DFT results

1. BiGaS3 in P2_1/m: derived from AMSET without the carriers' screening of phonons (r2SCAN's bands fitted to HSE06's, with spin-orbit coupling), and from the phonons' Boltzmann equation (r2SCAN+rVV10) maximum n-type thermoelectric figure of merit at 600 K (κL scaled from 300 K) 0.141
2. InTe3 in Cmcm: r2SCAN+rVV10 mean atomic volume 30.7 Å³ per atom
3. MgHfO3 in R-3, (10-14) surface: r2SCAN meta-GGA surface energy 1.20 J/m2
4. Ni4TiGeO8 in Immm: r2SCAN+U mean atomic volume 10.4 Å³ per atom
5. Sr2ZnGe2O7 melilite: r2SCAN, harmonic lowest Γ-point optical phonon frequency (r2SCAN, negative if imaginary) 62 cm-1, r2SCAN wavenumber of the highest optical mode at Γ excluding the non-analytical term 853 cm-1, lowest phonon frequency at cell-doubling wave vectors from r2SCAN (negative values denote imaginary modes) 41 cm-1, r2SCAN imaginary soft-mode frequency (most negative value, 0 if none) 0 cm-1, maximum phonon wavenumber at the r2SCAN level 863 cm-1, ⟨ωph⟩ (r2SCAN) 343 cm-1
6. VSi2O6 in C2/c: r2SCAN+U mean atomic volume 11.4 Å³ per atom
7. MgZn7O8 in P3m1: HSE06 hybrid DFT ρ_calc 5.31 g/cm³, formation energy with respect to competing phases 9 meV per atom
8. CdAlSbTe in R3m: HSE06 hybrid DFT static dielectric constant ε0 11.0
9. ScCo2 in Fd-3m, no spin: r2SCAN meta-GGA mean atomic volume 13.0 Å³ per atom; vs experiment: ScCo2 (Fd-3m): volume = 13.63 Å³/atom (diffraction)
10. Ba3CrS5 in P6_3/mcm, (0001) surface: r2SCAN meta-GGA (remark: perhaps lowered by a distortion) surface energy 0.51 J/m2
11. SrAg2GeSe4 in I222: HSE06 hybrid DFT calculated min. direct gap 0.98 eV, ρ_calc 5.51 g/cm³, formation energy with respect to competing phases -7 meV per atom
12. Er3Au3Sb4 in I-43d: r2SCAN+rVV10 ρ_calc 11.20 g/cm³, formation energy with respect to competing phases -53 meV per atom
13. Hg2ZnSe3 in Imm2: r2SCAN+rVV10 bulk modulus 57 GPa
14. wurtzite-derived Mg2SbN3 in Cmc21: r2SCAN meta-GGA aa component of the lattice thermal conductivity tensor at 300 K (BTE with r2SCAN force constants) 38.24 W/(m K), lattice thermal cond. κ_latt ∥ b (T = 300 K, r2SCAN, Boltzmann eq.) 39.00 W/(m K), κL along c at 300 K (r2SCAN-BTE) 47.84 W/(m K), phonon MFP at 50% of cumulative κL at 300 K from the Boltzmann transport equation with r2SCAN 276.7 nm, average LTC at 300 K excluding isotope scattering, from r2SCAN Boltzmann transport calculations 43.21 W/(m K), Γ_4ph/Γ_total of heat-carrying phonons at 300 K (r2SCAN, BTE) 2.3 %
15. rock-salt lithium chloride, (210) surface: r2SCAN meta-GGA surface energy 0.30 J/m2
16. LaPtGe in I41md: r2SCAN meta-GGA E_form -1.21 eV/atom
17. Hf2Ti2N3 in C2/m: r2SCAN, from the optical spectrum plasma frequency of the Drude term 3.76 eV
18. ZrNiIn in P-62m: r2SCAN meta-GGA mean atomic volume 17.7 Å³ per atom
19. SrGa2Te4 in Cccm: a fit to the RPA's screening (on r2SCAN's bands) inverse screening length 1.15 Å⁻¹
20. FeV2O6 in C2/m: HSE06, on the structure from r2SCAN+U, of the electrons alone, at long wavelengths HSE06 refractive index 2.253, Δn (HSE06) 0.169
21. MgSnN2 in Pna21, temperature: 300, grain: 20, mass of: Mg, mass: 65.4: Boltzmann equation in the hybrid HSE06, with Mg's mass set to 65.4 mean LTC at 300 K and 20 nm grain size from BTE calculations with the HSE06 hybrid functional after changing one element's atomic mass 8.13 W/(m K)
22. Ge2Te3 in C2/c: HSEsol calculated min. direct gap 1.49 eV, ρ_calc 5.22 g/cm³, formation energy with respect to competing phases 25 meV per atom
23. ilmenite-type TlSbO3: HSE06+D3 calculated min. direct gap 3.60 eV, calculated band gap including spin-orbit coupling 3.27 eV, ρ_calc 7.28 g/cm³, formation energy with respect to competing phases -86 meV per atom
24. FeCo2 in I4/mmm: r2SCAN meta-GGA ρ_calc 8.56 g/cm³, formation energy with respect to competing phases 6 meV per atom, cohesive energy 4.83 eV/atom, D(EF) 0.61 per eV per atom
25. Sr3As4 in Fdd2: HSE06 hybrid DFT calculated energy band gap 1.14 eV
26. In3O4 in Fd-3m: r2SCAN meta-GGA magnetic moment 0.00 μ_B/atom
27. lanthanum borate in Pnma, temperature: 600, carriers: electrons, doping: 19: r2SCAN's bands with HSE06's correction to the gap (with spin-orbit coupling) calculated band gap including spin-orbit coupling 6.67 eV
28. Ta4C3 in R3m: r2SCAN meta-GGA ρ_calc 14.67 g/cm³, formation energy with respect to competing phases 59 meV per atom, cohesive energy 8.47 eV/atom, D(EF) 0.19 per eV per atom
29. Cu2ZnSiSe2S2 in C2: r2SCAN+rVV10 bulk modulus 82 GPa
30. DyMnGe in Pnma: r2SCAN, with independent particles imaginary refractive index k of the film at 193 nm 2.08, index of refraction of the film at 193 nm 1.65, thickness for OD 3 at 193 nm 52 nm
31. CaRhGe in P4/nmm: r2SCAN meta-GGA ρ_calc 5.91 g/cm³, formation energy with respect to competing phases 13 meV per atom, cohesive energy 4.62 eV/atom, D(EF) 0.48 per eV per atom
32. platinum manganese in P4/mmm: r2SCAN, from the Fermi surface mean intraband plasma frequency 2.62 eV